DFT results

At the OFR2 level, PtTe2 in P-3m1 shows a cell volume per atom of 24.7 Å^3/atom. Experiment gives it a volume of 24.43 Å³/atom (diffraction).